Computed values

## SrPbLaFeO6 in P21
r2SCAN+U results
calculated VBM–CBM gap: 1.58 eV

## TiIrP (titanium iridium phosphide) in F-43m
HSEsol results
calculated direct band gap: 2.41 eV
calculated Eg^SOC: 1.65 eV
mass density: 9.66 g/cc
energy above the lowest-energy combination of other phases: 118 meV/atom

## NbCuAu4As2 (niobium copper gold arsenide) in C2/m, no spin
r2SCAN+rVV10 results
average volume per atom: 17.3 Å³/atom

## GeSeS2 in R-3, (01-12) surface
r2SCAN results
surface formation energy: 0.27 J m⁻²

## Zr8C5 in R-3m
r2SCAN results
formation energy: -0.83 eV/atom

## Rb2CuPd2S4 in Fmmm
r2SCAN+rVV10 results
E(lowest collinear) − E(spin spiral): 0.0 meV per magnetic atom
fraction of the spin-twist energy cost canceled by competing exchange interactions: 50 %
departure from collinearity between the closest mutually rotated neighbouring moments in the spiral: 0.00 degrees
spin-spiral rotation angle per unit length: 0 ° per nm

## SiSe2 in I-42d
r2SCAN+rVV10 results
average volume per atom: 25.6 Å³/atom
expt.: SiSe2 (Ibam): volume = 28.28 Å³/atom (diffraction)

## GdV in P21/c
r2SCAN results
remark: the magnetic order is undecided
total magnetic moment per atom: 3.48 μ_B/atom

## B31 MnP
r2SCAN results
K0: 106 GPa
expt.: bulk modulus = 116 GPa (MnP-type orthorhombic, high-pressure diffraction)

## Ni2HfO4 (nickel hafnium oxide) in Cmcm
r2SCAN+U results
average volume per atom: 10.0 Å³/atom

## TiRuTeO7 in C2221
r2SCAN+rVV10 results
mass density: 6.08 g/cc
energy above the lowest-energy combination of other phases: 44 meV/atom
energy of cohesion: 5.15 eV/atom
DOS at the Fermi level: 0.03 per eV per atom

## Mo4Fe4GeSi3 in Pm, double counting: fixed, bands: r2scan, kelvin: 600
r2SCAN+DMFT at 600 K with a fixed double counting, paramagnetic results
paramagnetic DMFT band gap: 0.0 eV
largest dynamically screened local magnetic moment along a single axis in the paramagnetic phase (DMFT): 1.00 μB

## Nb3Mo9Mn8C4 in R32
r2SCAN results
K0: 199 GPa

## W4Fe2Ge (tungsten iron germanide) in I4/mmm
r2SCAN results
mass density: 14.98 g/cc
energy above the lowest-energy combination of other phases: 53 meV/atom
energy of cohesion: 6.42 eV/atom
DOS at the Fermi level: 0.47 per eV per atom

## Mg2ZrCrC2N2 in P63/mmc, double counting: fixed, bands: r2scan, kelvin: 600
r2SCAN+DMFT at 600 K with a fixed double counting results
magnetic-ion contribution to the states at the poorer edge of the DMFT gap (0 if there is no gap or a wide band sets it): 0.00 %

## KAuO2 in Pmmm
r2SCAN, harmonic results
lowest zone-center optical phonon frequency from r2SCAN (imaginary modes shown as negative): 89 cm-1
maximum Γ-point phonon frequency ω_max (r²SCAN, no non-analytic term correction): 582 cm-1
lowest cell-doubling phonon frequency (r2SCAN, negative if imaginary): 28 cm-1
phonon ω_min (r2SCAN, negative if imaginary, else 0): 0 cm-1
phonon cutoff frequency from r2SCAN: 676 cm-1
mean vibrational frequency from the r²SCAN functional: 287 cm-1

## Mn3Ni24Sn5 in Pm-3m
r2SCAN results
mass density: 9.29 g/cc
energy above the lowest-energy combination of other phases: 37 meV/atom
energy of cohesion: 4.42 eV/atom
DOS at the Fermi level: 0.60 per eV per atom

## HfZrPt2GeSi in P21/m
r2SCAN+D4 results
mass density: 12.78 g/cc
DOS at the Fermi level: 0.069 per eV per atom

## Be(SCN)2 in P-4m2
r2SCAN+rVV10 results
formation energy: -0.06 eV/atom

## anatase HfO2
r2SCAN results
mass density: 8.32 g/cc
energy of cohesion: 7.78 eV/atom
expt.: HfO2 (phase not stated): density = 10.108 g/cm³ (X-ray diffraction), cohesive energy = 7.98 eV per atom (atomization enthalpy at 298 K, from measured heats, thermochemical cycle)

## Li4Lu7HfTa4O23N in P1
r2SCAN results
formation energy: -3.32 eV/atom

## Cu2HgSn2O4 in Pm
r2SCAN+rVV10 results
mass density: 8.66 g/cc
energy above the lowest-energy combination of other phases: 84 meV/atom
energy of cohesion: 4.26 eV/atom
DOS at the Fermi level: 0.11 per eV per atom

## V2SF4 in P4/nmm
r2SCAN results
largest atomic magnetic moment: 1.47 μB
volume magnetization μ0M: 0.00 T
energy by which FM order is favored over the best competing order: -8 meV per magnetic atom

## TlMg2OsO6 (thallium magnesium osmium oxide) in P-1
HSE06 results
largest atomic magnetic moment: 1.44 μB
energy by which FM order is favored over the best competing order: -18 meV per magnetic atom